{"compound": "As2Ca3P", "space_group": "P-62m", "method": "SevenNet-0 (machine-learned potential)", "C44 [GPa]": 19.54, "Poisson's ratio (Hill)": 0.315, "polycrystalline longitudinal sound velocity [km/s]": 4.855, "polycrystalline shear wave velocity [km/s]": 2.522, "θD^el [K]": 283.3}
{"compound": "Hf2NiGa", "space_group": "P4/mmm", "method": "MACE-MPA-0 (machine-learned potential)", "C44 [GPa]": 51.52, "Poisson's ratio (Hill)": 0.355, "polycrystalline longitudinal sound velocity [km/s]": 3.898, "polycrystalline shear wave velocity [km/s]": 1.848, "θD^el [K]": 239.8}
{"compound": "BiInO6SbSc", "space_group": "R3", "method": "DFT-r2SCAN", "C44 [GPa]": 26.59, "ω_max(Γ) of the simulation cell [cm-1]": 692.0, "Poisson's ratio (Hill)": 0.207, "polycrystalline longitudinal sound velocity [km/s]": 3.817, "polycrystalline shear wave velocity [km/s]": 2.319, "θD^el [K]": 310.0}
{"compound": "Mo3Ti", "space_group": "Fm-3m", "method": "DFT-PBEsol", "C44 [GPa]": 63.22, "Poisson's ratio (Hill)": 0.347, "polycrystalline longitudinal sound velocity [km/s]": 6.150, "polycrystalline shear wave velocity [km/s]": 2.978, "θD^el [K]": 402.1}
{"compound": "AlN4ScY2", "space_group": "R-3m", "method": "PET-MAD-S 1.6 (machine-learned potential)", "C44 [GPa]": 122.1, "Poisson's ratio (Hill)": 0.239, "polycrystalline longitudinal sound velocity [km/s]": 7.877, "polycrystalline shear wave velocity [km/s]": 4.614, "θD^el [K]": 662.0}
{"compound": "MgScSn2", "space_group": "P4/mmm", "method": "MACE-MPA-0 (machine-learned potential)", "C44 [GPa]": 17.16, "Poisson's ratio (Hill)": 0.352}
{"compound": "4H-CSi", "system": "initialized in the P63mc phase", "method": "PET-OMAD-S (machine-learned potential)", "C44 [GPa]": 148.3, "Poisson's ratio (Hill)": 0.175, "empirically estimated Vickers hardness [GPa]": 26.71, "polycrystalline longitudinal sound velocity [km/s]": 11.81, "polycrystalline shear wave velocity [km/s]": 7.416, "θD^el [K]": 1115, "experiment": "C44 = 163 GPa (4H, 300 K), Poisson's ratio = 0.14 (4H, single crystal, 298 K), Knoop hardness = 23.9 GPa (4-layer polytype, ceramic, 300 g load, mixed 4H/6H, powder with 0.98 wt% O, 3.12 g/cm3), longitudinal speed of sound = 13.5 km/s (4H), Debye temperature = 1300 K (4H, 300 K); CSi (phase not stated): transverse speed of sound = 7640 m/s (ceramic, density 3.1 g/cm3, acoustic microscopy pulse echo)"}
{"compound": "Ag2AlCu2", "space_group": "I4/mmm", "method": "PET-MAD-S 1.6 (machine-learned potential)", "C44 [GPa]": 75.02, "Poisson's ratio (Hill)": 0.332, "polycrystalline longitudinal sound velocity [km/s]": 4.349, "polycrystalline shear wave velocity [km/s]": 2.184, "θD^el [K]": 299.8}
{"compound": "B6HfSc2", "space_group": "P6/mmm", "method": "MACE-MPA-0 (machine-learned potential)", "C44 [GPa]": 189.0, "Poisson's ratio (Hill)": 0.165, "polycrystalline longitudinal sound velocity [km/s]": 8.835, "polycrystalline shear wave velocity [km/s]": 5.599, "θD^el [K]": 851.4}
{"compound": "BNbRu", "space_group": "P-62m", "method": "MACE-MPA-0 (machine-learned potential)", "C44 [GPa]": 150.5, "Poisson's ratio (Hill)": 0.317, "polycrystalline longitudinal sound velocity [km/s]": 6.878, "polycrystalline shear wave velocity [km/s]": 3.563, "θD^el [K]": 513.9, "experiment": "BNbRu (Pmma): Debye temperature = 468 K (from the low-temperature heat capacity)"}
{"compound": "Ga5NAs4", "space_group": "I-4m2", "method": "GFN1-xTB (tight binding)", "C44 [GPa]": 36.43, "Poisson's ratio (Hill)": 0.286, "empirically estimated Vickers hardness [GPa]": 4.691, "polycrystalline longitudinal sound velocity [km/s]": 4.485, "polycrystalline shear wave velocity [km/s]": 2.456, "θD^el [K]": 293.9}
{"compound": "IrMoTaV", "space_group": "F-43m", "method": "DFT-PBEsol", "C44 [GPa]": 107.1, "free-carrier plasma energy averaged over all directions [eV]": 4.234, "product of resistivity and electron mean free path, averaged over directions [10⁻¹⁶ Ω m²]": 9.836, "Poisson's ratio (Hill)": 0.318, "polycrystalline longitudinal sound velocity [km/s]": 5.389, "polycrystalline shear wave velocity [km/s]": 2.784}